Calculated properties

* 6H-Ba<sub>4</sub>Ta<sub>2</sub>O<sub>9</sub> [P6<sub>3</sub>/m], (0001) biaxial strain, ε = -2.4%: DFT (PBEsol) out-of-plane strain normal to (0001) 2.481 %
* Hf<sub>2</sub>ZrO<sub>6</sub> [P-3m1]: DFT (PBEsol) a 3.571 Å, cell parameter along the c axis 8.748 Å, density 9.353 g/cm³, average nearest-neighbor distance ⟨d<sub>NN</sub>⟩ 2.183 Å, minimum first-shell coordination distance d<sub>min</sub> of Zr 2.190 Å, d<sub>max</sub> from Zr to its first coordination shell 2.199 Å
* SiSn [R-3m]: DFT (PBEsol) isotropic shear modulus μ (Hill approximation) 37.24 GPa, aggregate Young's modulus Y (VRH) 92.86 GPa, elastic stiffness constant C<sub>11</sub> 118.1 GPa, elastic stiffness constant C<sub>12</sub> 37.25 GPa, elastic stiffness constant C<sub>13</sub> 28.74 GPa
* TaWMo<sub>2</sub>N<sub>4</sub> [Pmm2]: vdW-DF-cx DOS within ~0.2 eV of E<sub>F</sub> 0.459 states/eV per atom
* CdZnO<sub>2</sub> [R3m], 8 GPa: DFT (PBEsol) a 3.279 Å, cell parameter along the c axis 16.87 Å, density 6.650 g/cm³, average nearest-neighbor distance ⟨d<sub>NN</sub>⟩ 1.981 Å, minimum first-shell coordination distance d<sub>min</sub> of O 1.902 Å, d<sub>max</sub> from O to its first coordination shell 2.145 Å
* beta-tin [I4<sub>1</sub>/amd]: GFN1-xTB (tight binding) volume 22.2 Å³/atom; vs experiment: volume = 27.05 Å³/atom (diffraction)
* In<sub>2</sub>Al<sub>2</sub>P<sub>3</sub>As [Amm2]: DFT (PBEsol) formation energy from the elements -0.35 eV/atom
* Fe<sub>2</sub>CoNiB<sub>4</sub> [Pm]: DFT (PBEsol) a 3.939 Å, lattice parameter b 2.988 Å, cell parameter along the c axis 5.204 Å, density 7.391 g/cm³, average nearest-neighbor distance ⟨d<sub>NN</sub>⟩ 1.945 Å, lattice angle β of the conventional cell 90.58 degrees